DFT results

Formula, Symmetry, Case, Theory, Remark, Result, experiment
BaSrCuZn, R3m, on the lattice of BaSrPtZn, DFT-PBEsol, -, resistivity at 300 K 30.5 μΩ cm, -
NaSnAs, P63mc, -, r2SCAN+rVV10, -, volume 26.8 Å³ per atom, -
alpha-yttrium dicarbide, -, uniaxial strain ε = -2% along [110], CHGNet 0.3.0 (machine-learned potential), -, volume 13.9 Å³ per atom, unstrained YC2 (I4/mmm): volume 13.95 Å³/atom (diffraction)
BaSrH3Cl, C2/m, -, DFT-PBEsol, -, static permittivity 11.5, -
MgHg3S2Te2, Pm, -, DFT-r2SCAN, -, volume 29.9 Å³ per atom, -
Ba2PtO4, Pbam, -, vdW-DF-cx, -, lowest optical phonon at the zone centre (negative if imaginary) 48.23 cm⁻¹, -
Ag2InGaTe4, I-4, at 2 gigapascals, TASK, -, theoretical band gap 1.22 eV, "AgGa0.5In0.5Te2 (alloy, I-42d): band gap 1.14 eV (film, optical absorption)"
CsVOBrCl3, P1, -, DFT-r2SCAN, -, energy of formation -1.81 eV per atom, -
Zr2Cu3Si, R-3m, -, DFT-HSE06, doubtful: it includes the strain energy of another functional's geometry, energy of formation -0.34 eV per atom, -
CaMg2VO4, Cmmm, -, DFT-r2SCAN, not the ground state, highest zone-centre vibration of the computed cell 576.9 cm⁻¹; largest spin moment on one atom 2.348 μB; energy of mixing from Mg3VO4 and Ca3VO4 in the Cmmm structure 68.86 meV/atom, -
Fr2MnI4Cl2, I4/mmm, -, HISS, -, largest spin moment on one atom 3.879 μB, -
PbLaO2F, P21/m, -, DFT-PBEsol, -, mean distance from the La site to its 4 nearest neighbours 2.373 Å, -
Hf2CSb, P63/mmc, -, LDA (VWN)+SOC, -, density of states within about 0.2 eV of the Fermi level 0.476 states/eV per atom, -
RbKO, F-43m, -, DFT-PBEsol, -, volume 23.3 Å³ per atom, -
Na2AgCl3, Immm, (001)-plane biaxial strain: -2%, DFT-r2SCAN, -, lowest optical phonon at the zone centre (negative if imaginary) 60.87 cm⁻¹, -
K2SnBr4, C2/m, -, rev-vdW-DF2, doubtful: it relaxed to a cell whose proportions differ from the given one's by over 8%, energy of formation -1.63 eV per atom, -
SnSiO4, I-4, (001)-plane biaxial strain: +1.5%, DFT-PBEsol, -, lowest optical phonon at the zone centre (negative if imaginary) 117.0 cm⁻¹, -
BaAlInO4, P63, -, DFT-PBEsol, doubtful: the cell and its end members may not have kept one structure, energy of mixing from BaAl2O4 and BaIn2O4 in the P6322 structure 0.727 meV/atom, -
MoAl2Cu, Pmmm, -, DFT-HSE06, -, density of states within about 0.2 eV of the Fermi level 0.393 states/eV per atom; mean Fermi velocity 6.553 10⁵ m/s, -
MgAs2O6, C2/m, -, DFT-r2SCAN, -, lowest optical phonon at the zone centre (negative if imaginary) 87.35 cm⁻¹; mean electronic relative permittivity 3.183; long-wavelength refractive index (mean over directions) 1.784, -
cesium dichlorobromide, R-3m, -, DFT (LDA), -, elastic Debye temperature 164.8 K, -
Ba2SrTe3, P-3m1, -, rev-vdW-DF2, -, energy of formation -1.82 eV per atom, -
magnesium metagermanate, P21/m, (001)-plane biaxial strain: +3.6%, r2SCAN+D3(BJ), -, "energy relative to the unstrained cell 24.64 meV/atom; mean in-plane stress, positive in tension 9.045 GPa", -
MoWReS5Te, Cm, -, HSE06+D3(BJ), -, energy of formation -0.73 eV per atom, -